Formula, Symmetry, Case, Method, Remark, Volume [Å³ per atom], measured
Al2Ga4InAs7, "R3m, #160", -, MACE-MPA-0 (machine-learned potential), -, 24.4, -
Nb3CrAl2C2, P3m1, -, r²SCAN, -, 13.7, -
P2O2Te, "I4/mmm, #139", -, HSE06, -, 13.8, -
Mn2Cd2SSe3, "P1, #1", +1.2% [001] uniaxial strain, PET-OMat-S+D3(BJ) (machine-learned potential), -, 25.7, -
SrO2, Pnma, -, PET-MAD-S 1.6 (machine-learned potential), doubtful: it relaxed to a cell whose proportions differ from the given one's by over 8%, 17.1, SrO2 (I4/mmm): volume 13.76 Å³/atom (diffraction)
CdNaF3, "R3c, #161", -, HSE06, -, 14.6, -
OsU2C2, "I4/mmm, #139", -, PBEsol, -, 14.4, -
PdCu5V2, "P-4m2, #115", -, SevenNet-l3i5 (machine-learned potential), -, 12.9, -
FeNaO6I, "P312, #149", pressure: 5 GPa, r²SCAN, -, 11.4, -
CuAg9, "C2/m, #12", pressure: 16 GPa, PBEsol, -, 14.6, -
Sc2Ge2O7 (scandium digermanate), "P4_32_12, #96", -, MACE-MPA-0 (machine-learned potential), -, 11.9, -
RbHg2GaTe4, I222, -, r²SCAN, -, 38.0, -
Sn2CuAu7Ag, "Cm, #8", -2.25% [100] uniaxial strain, HSE06, -, 18.8, -
Y2Sn3, Cmcm, -, PBEsol, -, 27.4, -
PdNi5Ge3, "Amm2, #38", -, PBEsol, -, 12.2, -
Ag4CuIn5, P3m1, -, PET-OMat-S (machine-learned potential), -, 21.0, -